isotropic Eliashberg theory in r²SCAN predicts that La5Ru2 (C2/c) has a superconducting critical temperature T<sub>c</sub> from the isotropic Eliashberg equations of 3.8 K.
r²SCAN predicts that the KN<sub>5</sub>(310) surface (Cmcm) has a surface energy per unit area of 0.0 J/m².
r²SCAN+U gives CaCu<sub>3</sub>Sn<sub>4</sub>O<sub>12</sub> (Im-3) a shear modulus μ of 97 GPa and a Young's modulus of elasticity of 250 GPa.
r²SCAN predicts that the Sr<sub>3</sub>Cu<sub>4</sub>Zn<sub>4</sub>(310) surface (Immm) has a surface energy per unit area of 0.8 J/m².
r²SCAN0 predicts that Ba<sub>4</sub>PtO<sub>6</sub> (R-3c) has a static relative permittivity of 16.
r²SCAN gives NaBiTe<sub>2</sub> (R-3m) a volume per atom of 33 Å^3/atom.
r²SCAN gives LaHfRh (I4/mmm) a calculated electronic band gap of 0.0 eV.
the Bethe-Salpeter equation for an X-ray absorption spectrum (on r²SCAN's bands) gives hexagonal YSF a BSE-calculated cross-section σ at the first peak of the sulfur K-edge NEXAFS spectrum of 0.23 Mb.
PBEsol, with HSE06's band energies predicts that ordered MgSnAs<sub>1.5</sub>P<sub>0.5</sub> (C2) has a relative contribution of acoustic modes to the resistivity of holes, to the nearest 5% of 10 %, a τ<sub>m</sub> (holes) of 64 fs, a μ<sub>h</sub> (best axis, full matrix elements) of 350 cm² V⁻¹ s⁻¹, a magnitude of the thermoelectric power α for hole doping of 10¹⁸ cm⁻³ within that model of 380 μV K⁻¹, a HSE06 valence-band density-of-states mass of 0.51 m₀ and a p-type weighted mobility μ<sub>p</sub>(m<sub>d</sub>*/m<sub>0</sub>)^(3/2) of 77 cm² V⁻¹ s⁻¹.
r²SCAN gives the Sc<sub>7</sub>Al<sub>3</sub>(101) surface (Immm) a surface energy per unit area of 1.4 J/m².
r²SCAN+U predicts that normal spinel CoGa<sub>2</sub>O<sub>4</sub> (remark: without scattering by spins) has a κ<sub>ph</sub>,a (300 K, r2SCAN+U BTE) of 24.15 W m-1 K-1, a r2SCAN+U phonon thermal conductivity in the b direction at room temperature from the Boltzmann transport equation of 24.15 W m-1 K-1, a lattice thermal conductivity along the c axis at room temperature (BTE, r2SCAN+U) of 24.15 W m-1 K-1, a lattice thermal conductivity along the most conductive direction at room temperature (BTE, r2SCAN+U) of 24.15 W m-1 K-1 and an average lattice thermal conductivity of the isotopically pure crystal at room temperature (BTE, r2SCAN+U) of 24.29 W m-1 K-1. Experimentally, CoGa2O4 (Fd-3m) has a thermal conductivity of 13.4 W/(m K) (spinel, single crystal, 298 K).
r²SCAN gives columbite-type ZnV<sub>2</sub>O<sub>6</sub> a volume per atom of 10 Å^3/atom. Experimentally, ZnV2O6 (C2) has a volume of 11.07 Å³/atom (diffraction).
HSE gives NiSeO<sub>4</sub> (Cmcm) a phonon mean-free-path at a normalised accumulated thermal conductivity of 0.5 at room temperature (Peierls–Boltzmann equation, HSE06) of 27.7 nm and a fractional four-phonon scattering rate Γ<sub>4</sub>/Γ<sub>tot</sub> of heat-carrying phonons at room temperature from the HSE06 Boltzmann transport equation (BTE) of 5.2 %.
GGA-PBEsol gives PdAsSe (P2<sub>1</sub>3) a net magnetization of 0.0 Bohr magnetons per atom.
the bands' velocities (r²SCAN, with PBEsol's spin-orbit correction) gives RhAuBi<sub>2</sub> (P-3m1) a Drude plasma frequency calculated with r2SCAN of 5.25 eV.
an optimally tuned hybrid with spin-orbit coupling predicts that chalcopyrite CuBSe<sub>2</sub> has a calculated electronic band gap of 2.5 eV.